Computed values

Crystal & Symmetry & Case & Theory & Result & measured \\
\hline
Pb2GeTeSe2 & P3m1 & - & r2SCAN+rVV10 & volume 28.4 Å³ per atom & - \\
ordered Mg$_{0.75}$Zn$_{0.25}$Te & P$\bar{4}$3m, cubic & $\mathrm{Ag_{Zn}}$ defect & r2SCAN+rVV10, against HSE06's band edges & defect's acceptor level, above the valence-band top 0.82 eV; defect's deepest level, from the nearer band edge 0.82 eV & - \\
Zr$_{3}$N(20$\bar{2}$1) & P6$_{3}$/mmc, hexagonal & - & r2SCAN & surface energy 1.85 J/m² & - \\
Ti$_{3}$Pd(211) & Pm$\bar{3}$n, cubic & - & r2SCAN & work function 3.62 eV & - \\
CuGa$_{2}$AsSe$_{2}$ & Cm, monoclinic & - & r2SCAN & shear modulus 36 GPa; Young's modulus 91 GPa & - \\
PrIr2B2 & Fddd & (111) surface & the study of adsorption in HSE06+D4 (starting from r2SCAN's structures) & adsorption energy of H by HSE06+D4 -0.88 eV; adsorption energy of S by HSE06+D4 -2.51 eV; adsorption energy of H less that of S by HSE06+D4 1.62 eV & - \\
Co$_{13}$Pd$_{2}$ & P$\bar{1}$, triclinic & - & r2SCAN & energy of the cheapest swap of two unlike atoms -0.10 eV & - \\
Mn$_{4}$Co$_{11}$Ge$_{5}$(110) & I4/m, tetragonal & - & r2SCAN & surface energy 2.21 J/m² & - \\
AgIn3Sb2Te2 & P-4m2 & - & r2SCAN+rVV10 & density 5.78 g/cm³; energy above competing phases 12 meV/atom; cohesive energy 2.95 eV/atom & - \\
Ta3Si & P42/n & - & r2SCAN+rVV10 & formation energy -0.49 eV per atom & formation enthalpy -154 kJ/mol, or -0.399 eV/atom (298 K) \\
zirconium nitride iodide & R$\bar{3}$m, rhombohedral & - & optB86b-vdW & formation energy -1.53 eV per atom & - \\
cinnabar (HgS) & P3221 & - & HSE06 & theoretical least direct gap 2.40 eV & band gap 2.0 eV \\
Na$_{2}$PtH$_{2}$F$_{8}$(021) & C2/m, monoclinic & - & r2SCAN & surface energy 0.31 J/m² & - \\
NaPb$_{3}$Cl$_{7}$ & Cmcm, orthorhombic & - & r2SCAN+rVV10 & net magnetic moment 0.00 μB per atom & - \\
ordered Hf$_{1.5}$Zr$_{0.5}$N & C2/m, monoclinic & Zn at infinite dilution & PBEsol & heat of solution of Zn 1.84 eV; heat of solution of Zn at saturation 2.56 eV; change of volume by one atom of Zn 12.1 Å³ & - \\
nickel rhodite & I4$_{1}$md, tetragonal & - & r2SCAN+U & volume 11.0 Å³ per atom & - \\
AgZnAl(01$\bar{1}$1) & P3m1, trigonal & - & learned potential, on a structure that it relaxed and DFT didn't & adsorption energy of CO by a learned potential, on a structure that it relaxed and DFT didn't -0.12 eV & - \\
Sc$_{6}$Mg$_{2}$C & Fm$\bar{3}$m, cubic & - & PBEsol & volume 21.3 Å³ per atom & - \\
LaZn$_{2}$Al$_{2}$(112) & I4/mmm, tetragonal & - & RPBE & adsorption energy of O by RPBE -1.58 eV; adsorption energy of CO by RPBE -0.54 eV; adsorption energy of O less that of CO by RPBE -1.04 eV & - \\
Ca$_{3}$BiAs & Pmmn, orthorhombic & $\mathrm{C_{As}}$ defect & derived from HSE06, and from the study of a defect (r2SCAN+rVV10, against HSE06's band edges) & formation energy of ionised C at the valence-band top 3.78 eV & - \\
AcN$_{2}$ & C2/c, monoclinic & - & r2SCAN & density 8.76 g/cm³; energy above competing phases -71 meV/atom; cohesive energy 5.30 eV/atom; states at Fermi level 0.55 per eV per atom & - \\
Cs$_{2}$BaP$_{2}$O$_{6}$(01$\bar{1}$2) & R$\bar{3}$m, rhombohedral & - & r2SCAN & surface energy 0.47 J/m² & - \\
UCoGa & P$\bar{6}$2m, hexagonal & - & r2SCAN, from the Fermi surface & mean plasma frequency 2.55 eV & - \\
ordered Mg$_{0.2}$Cd$_{0.8}$Te & I$\bar{4}$, tetragonal & - & G0W0@r2SCAN (with r2SCAN's spin-orbit coupling added) & theoretical least direct gap by G0W0 with spin-orbit coupling 1.99 eV; theoretical excess of the least direct gap over the band gap by G0W0 with spin-orbit coupling 0.00 eV & - \\